{"compound": "(100) RbKS surface", "space_group": "#62", "system": "12.2 Å slab", "method": "PBEsol", "theoretical minimum direct band gap [eV]": 1.677}
{"compound": "(100) gallium oxide surface", "space_group": "#60", "system": "3.7 Å slab", "lab value": "bulk Ga2O3 (β, C2/m): smallest direct gap = 4.9 eV (ARPES)", "method": "HSE06", "theoretical minimum direct band gap [eV]": 3.616}
{"compound": "(110) LaNiBi surface", "space_group": "#216", "system": "9.4 Å slab", "method": "HSE06", "theoretical minimum direct band gap [eV]": 0.766}
{"compound": "(112̄0) Sc₂CS surface", "space_group": "#194", "system": "5.1 Å slab", "method": "HSE06", "theoretical minimum direct band gap [eV]": 1.181}
{"compound": "(010) Mg₂Cd₃Se₂Te₃ surface", "space_group": "#44", "system": "6.7 Å slab", "method": "HSE06", "theoretical minimum direct band gap [eV]": 2.299}
{"compound": "(010) HgGa₂Se₂ surface", "space_group": "#12", "system": "3.7 Å slab", "method": "GW (G0W0@r²SCAN)", "theoretical minimum direct band gap [eV]": 3.306}
{"compound": "(101̄0) cesium dibromoiodide surface", "space_group": "#166", "system": "7.4 Å slab", "method": "HSE12", "theoretical minimum direct band gap [eV]": 3.312}
{"compound": "(100) Ca₄BiTe₂Br surface", "space_group": "#139", "system": "15.7 Å slab", "method": "HSE06", "theoretical minimum direct band gap [eV]": 1.875}
{"compound": "(100) ZrAsS surface", "space_group": "#71", "system": "3.6 Å slab", "method": "HSE06", "remark": "doubtful", "theoretical minimum direct band gap [eV]": 0.512}
{"compound": "(112̄0) Cs₃RbNa₂As₂ surface", "space_group": "#156", "system": "8.1 Å slab", "method": "r2SCAN", "theoretical minimum direct band gap [eV]": 0.170}
{"compound": "(100) CsNaSb surface", "space_group": "#139", "system": "5.5 Å slab", "method": "HSE06", "theoretical minimum direct band gap [eV]": 0.176}
{"compound": "(100) AlHfNbO₆ surface", "space_group": "#102", "system": "9.3 Å slab", "method": "HSE06", "theoretical minimum direct band gap [eV]": 4.296}
{"compound": "(112̄0) MgPb₂S₂Se surface", "space_group": "#156", "system": "10.1 Å slab", "method": "HSE03", "theoretical minimum direct band gap [eV]": 1.336}
{"compound": "RbKPtTe2", "space_group": "Imm2", "system": "(100) surface, 4.0 Å film", "method": "HSE06", "theoretical minimum direct band gap [eV]": 0.725}
{"compound": "Cd3SSeTe", "space_group": "P63mc", "system": "(10-10) surface, 3.8 Å film", "method": "HSE06", "theoretical minimum direct band gap [eV]": 2.260}
{"compound": "(100) copper indium sulfide surface", "space_group": "#62", "system": "6.4 Å slab", "lab value": "bulk CuInS2 (I-42d): band gap = 1.53 eV (bulk)", "method": "r2SCAN", "theoretical minimum direct band gap [eV]": 1.559}
{"compound": "(110) La₂AuP₂O surface", "space_group": "#12", "system": "4.0 Å slab", "method": "HSE06", "theoretical minimum direct band gap [eV]": 2.027}
{"compound": "(010) Pb₅SnTe₆ surface", "space_group": "#12", "system": "13.6 Å slab", "method": "HSE06", "theoretical minimum direct band gap [eV]": 1.192}
{"compound": "(010) GaAl₄As₂Sb₃ surface", "space_group": "#8", "system": "4.2 Å slab", "method": "LDA", "theoretical minimum direct band gap [eV]": 1.602}
{"compound": "(110) KCaClBr₂ surface", "space_group": "#63", "system": "12.1 Å slab", "method": "HISS+SOC", "theoretical minimum direct band gap [eV]": 5.688}
{"compound": "CaYAgS3", "space_group": "P21/m", "system": "(100) surface, 21.9 Å film", "method": "HISS", "theoretical minimum direct band gap [eV]": 2.045}
{"compound": "Ag₂BrI", "space_group": "#186", "method": "PBE0@PBE", "theoretical minimum direct band gap [eV]": 2.885}
{"compound": "In₃GaTeSe₃", "space_group": "#6", "system": "2D slab, 2-layer", "method": "LDA", "theoretical minimum direct band gap [eV]": 0.997}
{"compound": "4H-PbI2", "space_group": "P63mc", "system": "sheet, 3 layers", "lab value": "PbI2 (P63mc): optical gap = 2.58 eV (nanostructure, 3 layers, 3 nm, 4 K, exciton photoluminescence peak wavelength)", "method": "HSE06@PBE", "theoretical minimum direct band gap [eV]": 3.013}
{"compound": "BaMgBiF", "space_group": "P4/nmm", "system": "(100) surface, 9.3 Å film", "lab value": "bulk BaMgBiF (LaOAgS-type (1111) tetragonal, P4/nmm): band gap = 0.9 eV (powder, diffuse reflectance)", "method": "HISS+SOC", "theoretical minimum direct band gap [eV]": 1.115}
{"compound": "(100) Cd₄HgSe₅ surface", "space_group": "#119", "system": "4.3 Å slab", "method": "r2SCAN", "theoretical minimum direct band gap [eV]": 1.941}
{"compound": "PoHgSe2", "space_group": "C2/m", "system": "sheet, 2 layers", "method": "MGGAC", "theoretical minimum direct band gap [eV]": 1.459}
{"compound": "vacancy-ordered double perovskite cesium zirconium chloride", "lab value": "Cs2ZrCl6 (Fm-3m): optical gap = 4.77 eV (nanostructure, UV-visible absorption onset)", "method": "PBEsol", "theoretical minimum direct band gap [eV]": 3.647}
{"compound": "lithium tungstate(IV)", "method": "LDA", "theoretical minimum direct band gap [eV]": 3.727}
{"compound": "InAl3N4", "space_group": "R3m", "system": "(11-20) surface, 6.4 Å film", "method": "HSEsol+SOC", "theoretical minimum direct band gap [eV]": 2.501}
{"compound": "(101) Cu₂ZnI₄ surface", "space_group": "#121", "system": "15.9 Å slab", "lab value": "Cu2ZnI4 (I-42m): band gap = 3.1 eV (film, optical absorption)", "method": "HSE06", "theoretical minimum direct band gap [eV]": 3.292}
{"compound": "Bi₅SbS₂Te₇", "space_group": "#8", "system": "2D slab, 1-layer slab", "method": "rVV10", "theoretical minimum direct band gap [eV]": 0.991}